Ir2Pt2GeSi3 (space group Pm), +3% uniaxial strain along [100]
functional: LAK
calculated Eg: 0.00 eV

orthorhombic Pb₂Si₂Ge₃C (space group No. 42)
functional: DFT-PBE
average volume per atom: 23.5 A^3/atom

rhombohedral Sn₂CuAuNi₄ (space group No. 166)
functional: PET-OMat-S (machine-learned potential)
lowest zone-centre optic mode frequency (negative when imaginary): 67.13 cm^-1

CsVSi2O6 (space group Pmn21)
functional: PBE+U
unit cell dimension a: 7.648 angstrom
length of lattice vector b: 4.666 angstrom
unit cell dimension c: 8.958 angstrom

monoclinic W₃NbS₇Se (space group No. 6), +2% [100] uniaxial strain
functional: DFT-PBEsol
electronic DOS in a window of about ±0.4 eV centered on the Fermi energy: 0.229 states/eV per atom

tetragonal PbSnBa₂O₆ (space group No. 123)
functional: DFT-r2SCAN
D_calc: 7.740 g/cc
mean nearest-neighbour (NN) spacing: 2.252 angstrom
unit cell dimension a: 4.210 angstrom
unit cell dimension c: 8.433 angstrom
average distance from the Sn site to its 6 nearest neighbors: 2.082 angstrom

Cu3Co2Ni3 (space group P-4m2)
functional: EAM (force field)
G_VRH: 72.07 GPa
Young's modulus E in the Hill approximation: 187.8 GPa
elastic constant C11: 211.6 GPa
elastic constant C12: 131.5 GPa
elastic constant C13: 132.5 GPa
elastic constant C33: 211.7 GPa

osbornite (titanium mononitride)
functional: r2SCAN+rVV10
remark: without LO-TO splitting
top zone-centre optical mode: 531 cm^-1

trigonal Pt₃TeSe₅ (space group No. 156), +4.5% isotropic strain within the (0001) plane
functional: MS2
remark: doubtful: the average over energy may be far from the value at the Fermi level itself, and can even change the other way
electronic DOS in a window of about ±0.2 eV centered on the Fermi energy: 0.253 states/eV per atom

cubic perovskite lead metastannate (space group No. 221)
functional: optB88-vdW
average volume per atom: 14.3 A^3/atom
experiment: PbSnO3 (Fd-3m): volume 15.39 Å³/atom (diffraction)

rhombohedral ZnMgO₂ (space group No. 166), uniaxial strain ∥ [112̄0]: +1%, transverse dimensions constant
functional: rigid-ion Morse (force field)
remark: without LO-TO splitting
top zone-centre optical mode: 699 cm^-1

B2 nickel monoaluminide
functional: DFT-PBE
electronic DOS in a window of about ±0.2 eV centered on the Fermi energy: 0.426 states/eV per atom
mean carrier speed at the Fermi energy: 7.014 10⁵ m/s